Experiment gives SrTaO3 (Pm-3m) a = 4.05 Å (film, 74 nm, FFT of cross-sectional TEM image).
Task: estimate the r²SCAN result for cubic perovskite SrTaO3 (Pm-3m).
Answer: crystallographic density D<sub>x</sub> 8.021 g cm⁻³, mean nearest-neighbour distance 2.183 Å, unit-cell parameter a 4.032 Å and ⟨d<sub>NN</sub>⟩ (Ta site, 6-fold coordination) 2.016 Å

Q: What does PBEsol give for CoRu2Au (P4/mmm)?
A: The crystallographic density D<sub>x</sub> is 14.15 g cm⁻³, the mean nearest-neighbour distance is 2.555 Å, the unit-cell parameter a is 2.663 Å, the c lattice constant is 7.579 Å and the ⟨d<sub>NN</sub>⟩ (Au site, 12-fold coordination) is 2.776 Å.

Task: estimate the PBEsol result for rhombohedral HfTi<sub>2</sub>Cr<sub>2</sub>N<sub>5</sub> (R3m) (R3m-type order, 20% pairs of dissimilar atoms).
Answer: crystallographic density D<sub>x</sub> 7.898 g cm⁻³ and mean nearest-neighbour distance 2.090 Å

Task: estimate the HSE06 result for orthorhombic MgAg<sub>2</sub>SnS<sub>4</sub> (I222).
Answer: crystallographic density D<sub>x</sub> 4.155 g cm⁻³, mean nearest-neighbour distance 2.418 Å, unit-cell parameter a 6.545 Å, b-axis length 6.744 Å, c lattice constant 8.819 Å and ⟨d<sub>NN</sub>⟩ (Mg site, 4-fold coordination) 2.485 Å

Task: estimate the r²SCAN result for monoclinic Ba<sub>2</sub>Mg<sub>6</sub>SnSi<sub>2</sub> (Cm).
Answer: crystallographic density D<sub>x</sub> 3.312 g cm⁻³, mean nearest-neighbour distance 2.891 Å, unit-cell parameter a 17.14 Å, b-axis length 9.375 Å, c lattice constant 8.576 Å and lattice parameter β (conventional cell) 120.0 deg

Q: What does r²SCAN give for tetragonal Sc<sub>2</sub>FeZn<sub>4</sub>Ge<sub>2</sub> (I4/mmm) (ferromagnetic (101) planes stacked antiferromagnetically)?
A: The crystallographic density D<sub>x</sub> is 6.029 g cm⁻³ and the mean nearest-neighbour distance is 2.600 Å.

Measurements on InP (cubic, F-43m) find a density of 4.79 g/cm³.
Task: estimate the r²SCAN result for CsCl-type indium(III) phosphide.
Answer: crystallographic density D<sub>x</sub> 6.024 g cm⁻³, mean nearest-neighbour distance 2.966 Å, unit-cell parameter a 3.425 Å and ⟨d<sub>NN</sub>⟩ (P site, 8-fold coordination) 2.966 Å

Task: estimate the r²SCAN result for tetragonal SrNiPb<sub>3</sub> (I4mm).
Answer: crystallographic density D<sub>x</sub> 9.349 g cm⁻³, mean nearest-neighbour distance 2.785 Å, unit-cell parameter a 4.946 Å, c lattice constant 11.15 Å and average first-shell bond length around the Pb site 2.621 Å

Task: estimate the r2SCAN+rVV10 result for hexagonal silicon monoselenide (P6<sub>3</sub>mc).
Answer: crystallographic density D<sub>x</sub> 3.412 g cm⁻³, mean nearest-neighbour distance 2.444 Å, unit-cell parameter a 4.653 Å, c lattice constant 5.558 Å and minimum Si–neighbor distance d<sub>min</sub> 2.444 Å

When LuPO4 (I41/amd) is measured, the density is 6.5 g/cm³ (single crystal, Ce-activated).
Task: estimate the PBEsol result for tetragonal lutetium orthophosphate (P4/nbm).
Answer: crystallographic density D<sub>x</sub> 7.211 g cm⁻³, mean nearest-neighbour distance 1.691 Å, unit-cell parameter a 5.334 Å, c lattice constant 4.370 Å and ⟨d<sub>NN</sub>⟩ (P site, 4-fold coordination) 1.563 Å

Experiment gives CsO3I (R3m) a = 6.605 Å. Experiment gives CsO3I (phase not stated) a density of 4.99 g/cm³ (X-ray density, X-ray diffraction).
Q: What does r²SCAN give for rhombohedral CsO<sub>3</sub>I (R3m)?
A: The crystallographic density D<sub>x</sub> is 4.994 g cm⁻³, the unit-cell parameter a is 6.620 Å and the ⟨d<sub>NN</sub>⟩ (Cs site, 12-fold coordination) is 3.341 Å.

Task: estimate the r²SCAN result for Y2MoCo2 (Immm).
Answer: crystallographic density D<sub>x</sub> 6.995 g cm⁻³, mean nearest-neighbour distance 2.607 Å, unit-cell parameter a 3.883 Å, b-axis length 5.374 Å, c lattice constant 8.911 Å and ⟨d<sub>NN</sub>⟩ (Mo site, 4-fold coordination) 2.384 Å